At the r2SCAN+D4 level, IrPt (R-3m) shows a K_0 of 326 GPa. Experimentally, Ir0.5Pt0.5 (fcc solid solution, Fm-3m) has a bulk modulus of 321 GPa (300 K, synchrotron XRD in diamond anvil cell).